First-principles data

| crystal | space group | case | method | remark | result | expt. |
|---|---|---|---|---|---|---|
| tetragonal Li$_{2}$PbSn | P4/mmm | - | PET-OMAD-S (machine-learned potential) | - | cell volume per atom 20.6 Å3/atom | - |
| trigonal Hf$_{2}$WSiC$_{4}$ | P3m1 | - | PET-OMAD-S (machine-learned potential) | - | cell volume per atom 13.5 Å3/atom | - |
| rhombohedral Ca$_{4}$Au$_{2}$PbBi | R$\bar{3}$m | - | PET-OMAD-S (machine-learned potential) | - | ΔE$_{f}$ -0.74 eV per atom | - |
| trigonal ordered In$_{0.5}$Ga$_{0.5}$P$_{0.375}$As$_{0.625}$ | P3m1 | - | MACE-MPA-0 (machine-learned potential) | - | G$_{VRH}$ 26.92 GPa; modulus of elasticity (Hill average) 70.13 GPa; stiffness matrix element C11 93.43 GPa; stiffness matrix element C12 45.50 GPa; stiffness matrix element C13 33.09 GPa; stiffness matrix element C33 124.2 GPa | - |
| orthorhombic ordered Zr$_{0.25}$Ti$_{0.75}$Si$_{2}$ | Amm2 | [100] axis strained uniaxially by +1.5% | r2SCAN | - | cell volume per atom 15.0 Å3/atom | - |
| tetragonal SnP | - | biaxially strained by -2% in the (001) plane | PBEsol | - | near-Fermi-level density of states (DOS, window half-width ≈ 0.2 eV) 0.242 states/eV per atom; average v$_{F}$ 13.57 10⁵ m/s | - |
| monoclinic CaMgCl$_{4}$ | C2/m | [010] axis strained uniaxially by +2% | PBE+D3(BJ) | - | lattice parameter a 13.33 Å; b 3.913 Å; c-axis length 6.675 Å; density 2.277 g/cm^3; average distance from each atom to its closest neighbor 2.556 Å; distance from chlorine to the closest atom in its first coordination shell 2.485 Å | - |
| orthorhombic PtCoGeSi | Pmc2$_{1}$ | - | PBEsol | - | density 10.74 g/cm^3; average distance from each atom to its closest neighbor 2.306 Å; lattice parameter a 3.428 Å; b 6.030 Å; c-axis length 5.307 Å; average Co-site bond length (10 nearest neighbors) 2.521 Å | - |
| orthorhombic TiNiSi | - | pressurized to 3 GPa | PBEsol | - | cell volume per atom 12.6 Å3/atom | TiNiSi (Pnma) at ambient pressure: volume = 13.19 Å³/atom (diffraction) |
| orthorhombic ordered Hf$_{0.25}$Zr$_{0.25}$Ti$_{0.5}$O$_{2}$ | Cmm2 | [100] axis strained uniaxially by +1% | r2SCAN | - | lattice parameter a 6.741 Å; b 6.693 Å; c-axis length 6.184 Å; density 5.875 g/cm^3; average distance from each atom to its closest neighbor 1.977 Å; distance from zirconium to the closest atom in its first coordination shell 2.082 Å | - |
| In2GaAlO6 | P-6m2 | -1.5% biaxial strain in the (0001) plane | r2SCAN | - | electron band mass 0.27 m0 | - |
| trigonal GaAlNAs | P3m1 | - | PBEsol | - | ΔE$_{f}$ -0.38 eV per atom | - |
| V3Mn | Cmmm | +1.2% uniaxial strain along [001] | PBE | - | lattice parameter a 2.916 Å; b 4.221 Å; c-axis length 8.239 Å; density 6.803 g/cm^3; average distance from each atom to its closest neighbor 2.468 Å; distance from manganese to the closest atom in its first coordination shell 2.436 Å | - |
| monoclinic ordered Sc$_{0.6}$Ga$_{0.4}$N | C2/m | -2.25% biaxial strain parallel to (001), zero out-of-plane strain | WC | - | directionally averaged hole effective mass (harmonic mean) 0.477 m0 | - |
| tetragonal ScH$_{2}$F | P4/mmm | - | PBEsol | - | wavenumber of the lowest-lying optical phonon at the Brillouin zone centre (negative if imaginary) -343.4 cm^-1 | - |
| orthorhombic Li$_{2}$SiO$_{3}$ | Cmc2$_{1}$ | biaxially strained by -1.2% in the (001) plane | rigid-ion Morse (force field) | - | strain energy 1.532 meV/atom; average of the two in-plane principal stresses (tension taken as positive) -2.095 GPa | - |
| rhombohedral KRbPb$_{2}$O$_{3}$ | R$\bar{3}$m | - | LDA | - | density 6.316 g/cm^3; average distance from each atom to its closest neighbor 2.380 Å; lattice parameter a 6.154 Å; c-axis length 14.11 Å; average Pb-site bond length (3 nearest neighbors) 2.127 Å | - |
| monoclinic AgGaSeTe | Cc | biaxially strained by +2.4% in the (001) plane | GW (G0W0@PBE) | - | computed smallest direct gap 0.842 eV | - |
| orthorhombic Ga$_{2}$AlSbAs$_{2}$ | Imm2 | - | HSE06@PBE | - | computed band gap 0.91 eV | - |
| trigonal Na$_{2}$VOF$_{5}$ | P3$_{1}$ | - | PBE+U | - | lattice parameter a 5.457 Å; c-axis length 14.02 Å | - |
| L12 Pd$_{3}$Fe | - | biaxially strained by +2.4% in the (001) plane | MEAM (force field) | - | strain energy 6.738 meV/atom; average of the two in-plane principal stresses (tension taken as positive) 2.996 GPa | - |
| TiPtS2Se2 | P-3m1 | +2% biaxial strain in the (0001) plane | rev-vdW-DF2 | doubtful | near-Fermi-level density of states (DOS, window half-width ≈ 0.2 eV) 0.349 states/eV per atom | - |
| GeSe | - | freestanding sheet | PBE | - | directionally averaged hole effective mass (harmonic mean) 0.197 m0 | - |
| Cd4ZnS2Se3 | Imm2 | - | PBEsol | - | computed smallest direct gap 0.691 eV | - |